DFT results

MACE-MPA-0 (machine-learned potential) predicts that Rb₃BrI₂ in P3̄m1 (remark: without LO-TO splitting) has an ω_max(Γ) of 100 cm⁻¹.
PBEsol predicts that stannite Cu₂HgSnSe₄ (+3% [001] uniaxial strain) (remark: doubtful) has a stress along the uniaxial loading direction (positive for tension) of 1.026 GPa.
revTPSS predicts that WO₃ in P4̄2₁m (remark: doubtful: it includes the strain energy of another functional's geometry) has an E_form of -1.97 eV atom⁻¹. As measured, WO3 (P21/c) has a formation enthalpy of -200.9 kcal/mol, or -2.178 eV/atom (298 K).
PET-OMat-S+D3(BJ) (machine-learned potential) predicts that tetradymite-type Sb₂SeTe₂ in R3̄m (under biaxial strain of +1.6% in the (0001) plane, other dimensions fixed) (remark: without LO-TO splitting) has an ω_max(Γ) of 174 cm⁻¹. In experiments on unstrained Sb2SeTe2 (rhombohedral tetradymite-type, R-3m), the highest zone-centre phonon is 168 cm⁻¹ (300 K, polarised micro-Raman).
PBE predicts that Cu₂Ag₅In₃ in Pm (under biaxial strain of +1.5% in the (001) plane) has a longest Ag bond length in the first coordination shell of 3.322 Å and a strain perpendicular to the (001) plane of -1.518 %.
HSE06 predicts that a two-dimensional (2D) nanosheet of VZrSe₄ (biaxial strain ε∥ = +1.2%) (remark: doubtful: this k-mesh is coarse for a metal) has a work function φ of 6.25 eV.
GW (G0W0@PBE) gives HfZr2SiO8 in C2/m a calculated VBM–CBM gap of 4.12 eV.
PBE predicts that CdS in P6₃mc (fixed CdSe cell) has an elastic stiffness coefficient c33 of 56.38 GPa, an elastic stiffness coefficient c44 of 16.18 GPa, a Poisson's ratio νH in the Hill approximation of 0.229, a polycrystalline longitudinal sound velocity of 3.571 km/s, a polycrystalline shear wave velocity of 2.116 km/s and a Debye temperature derived from elastic moduli of 224.9 K. Measurements on unstrained CdS (P63mc) find a Poisson's ratio of 0.38 and a longitudinal speed of sound of 4.5 km/s (single crystal, 300 K, piezoelectrically active mode). Measurements on unstrained CdS (hexagonal, P63mc) find a C44 of 14.9 GPa (single crystal, constant electric field). Measurements on unstrained CdS (wurtzite, P63mc) find a C33 of 91.8 GPa, a transverse speed of sound of 1.84 km/s and a Debye temperature of 219 K (0 K).
LAK predicts that RhCoAl₂ in P4/mmm (remark: doubtful: it includes the strain energy of another functional's geometry) has an E_form of -0.79 eV atom⁻¹.
PBEsol gives VW₃Ge₂Si₆ in Cm a DOS within ~0.4 eV of EF of 0.263 states/eV per atom.
PBEsol gives W₂AgPt in Pmm2 (fixed W₂CoPt cell) a DOS within ~0.2 eV of EF of 0.460 states/eV per atom and an average Fermi velocity of 4.300 10⁵ m/s.
r²SCAN+rVV10 gives ordered GeS₀.₅Se₀.₅ in P4/nmm a direction-averaged hole mass mh (harmonic mean) of 0.102 m_e.